First-principles data

According to GGA-PBE, PtFeCo3Ni3 (P4mm) has a lattice constant a of 3.594 Å, a lattice constant c of 7.221 Å, a density of 10.75 g/cm³, a mean distance to the nearest neighbour of 2.510 Å, a shortest distance from Ni to its first shell of neighbours of 2.496 Å and a longest distance from Ni to its first shell of neighbours of 2.616 Å.
According to PBE+U, FeCo2F9 (P1) has a lattice constant a of 5.213 Å, a lattice constant b of 5.376 Å and a lattice constant c of 12.95 Å.
At the GGA-PBE level, Na4SiO4 (P-1) (-1% uniaxial strain parallel to [010]) shows a lattice constant a of 5.644 Å, a lattice constant b of 5.599 Å, a lattice constant c of 8.574 Å, a density of 2.565 g/cm³, a mean distance to the nearest neighbour of 1.965 Å and a shortest distance from Na to its first shell of neighbours of 2.299 Å. In experiments on Na4SiO4 (P-1), a = 5.576 Å (on the paper's own axes). In experiments on unstrained Na4SiO4 (P-1), the density is 2.5 g/cm³.
According to GGA-PBE, chalcopyrite AgAlSe2 has a lattice constant a of 6.028 Å, a lattice constant c of 11.12 Å, a density of 4.811 g/cm³, a mean distance to the nearest neighbour of 2.488 Å, a shortest distance from Ag to its first shell of neighbours of 2.676 Å and a longest distance from Ag to its first shell of neighbours of 2.676 Å. Experimentally, AgAlSe2 (I-42d) has a = 5.96, c = 10.76 Å (chalcopyrite, 298 K) and a density of 5.07 g/cm³ (chalcopyrite, X-ray).
At the GGA-PBEsol level, alumotantite (AlTaO4) (+2% uniaxial strain parallel to [010]) shows a lattice constant a of 4.445 Å, a lattice constant b of 11.52 Å, a lattice constant c of 4.744 Å, a density of 7.433 g/cm³, a mean distance to the nearest neighbour of 1.893 Å and a shortest distance from Ta to its first shell of neighbours of 1.924 Å. As measured, AlTaO4 (Pbcn) has a = 4.473, b = 11.308, c = 4.775 Å (diffraction, on the paper's own axes). As measured, unstrained AlTaO4 (alumotantite, Pbcn) has a density of 7.47 g/cm³.
At the GGA-PBE level, Ba2InNbO6 (P4/mmm) (+1% biaxial strain in the (001) plane) shows a lattice constant a of 4.211 Å, a lattice constant c of 8.462 Å, a density of 6.400 g/cm³, a mean distance to the nearest neighbour of 2.209 Å, a shortest distance from In to its first shell of neighbours of 2.106 Å and a longest distance from In to its first shell of neighbours of 2.298 Å.
At the GGA-PBE level, Pr4Ni2GaGe4 (C2/m) shows a lattice constant a of 16.05 Å, a lattice constant b of 4.328 Å, a lattice constant c of 7.186 Å and a β of the conventional cell of 107.1 °.
At the GGA-PBEsol level, nitratine (NaNO3) (R-3c) (-1.2% (0001) biaxial strain) shows a lattice constant a of 5.051 Å, a lattice constant c of 16.68 Å, a density of 2.297 g/cm³, a mean distance to the nearest neighbour of 1.484 Å, a shortest distance from O to its first shell of neighbours of 1.261 Å and a longest distance from O to its first shell of neighbours of 1.261 Å. As measured, unstrained NaNO3 (calcite type, R-3c) has a = 5.07, c = 16.81 Å (single crystal, Laue X-ray diffraction). As measured, unstrained NaNO3 (trigonal, R-3c) has a density of 2.26 g/cm³ (single crystal).
At the GGA-PBEsol level, ZrWN2 (P4/mmm) (under 4.5 GPa) shows a lattice constant a of 3.108 Å, a lattice constant c of 4.393 Å, a density of 11.86 g/cm³, a mean distance to the nearest neighbour of 2.197 Å, a shortest distance from W to its first shell of neighbours of 2.197 Å and a longest distance from W to its first shell of neighbours of 2.198 Å.
According to GGA-PBEsol, Hf2NiCu (Amm2) (+1.6% biaxial strain in the (010) plane) has a lattice constant a of 4.131 Å, a lattice constant b of 3.157 Å, a lattice constant c of 9.972 Å, a density of 12.24 g/cm³, a mean distance to the nearest neighbour of 2.635 Å and a shortest distance from Hf to its first shell of neighbours of 2.679 Å.
According to GGA-PBE, Sc3PSe7 (R3m) (under 4 GPa) has a lattice constant a of 9.134 Å, a lattice constant c of 10.88 Å, a density of 4.555 g/cm³, a mean distance to the nearest neighbour of 2.416 Å and a mean distance from the Se site to its first shell of neighbours of 2.480 Å.
At the GGA-PBE level, Sn6GeSi9 (R3m) shows a lattice constant a of 4.190 Å, a lattice constant c of 82.38 Å, a density of 4.128 g/cm³, a mean distance to the nearest neighbour of 2.476 Å, a shortest distance from Si to its first shell of neighbours of 2.361 Å and a longest distance from Si to its first shell of neighbours of 2.587 Å.
According to r²SCAN, HfCo5NiGe6 (Cmm2) (under 15 GPa) has a lattice constant a of 4.904 Å, a lattice constant b of 8.429 Å, a lattice constant c of 7.570 Å, a density of 10.27 g/cm³, a mean distance to the nearest neighbour of 2.381 Å and a shortest distance from Hf to its first shell of neighbours of 2.574 Å.
At the GGA-PBEsol level, AgCrS2 (C2/m) (+1.2% (001) biaxial strain) shows a lattice constant a of 14.94 Å, a lattice constant b of 3.475 Å, a lattice constant c of 5.695 Å, a density of 5.113 g/cm³, a mean distance to the nearest neighbour of 2.354 Å and a shortest distance from S to its first shell of neighbours of 2.351 Å.
At the r²SCAN+D3(BJ) level, PHF2 (P212121) (-1.5% (001) biaxial strain) shows a lattice constant a of 4.202 Å, a lattice constant b of 6.007 Å, a lattice constant c of 7.535 Å, a density of 2.444 g/cm³, a mean distance to the nearest neighbour of 1.506 Å and a shortest distance from F to its first shell of neighbours of 1.599 Å.
According to PBE+U, Mn2GaO4 (Fd-3m) has a lattice constant a of 8.621 Å.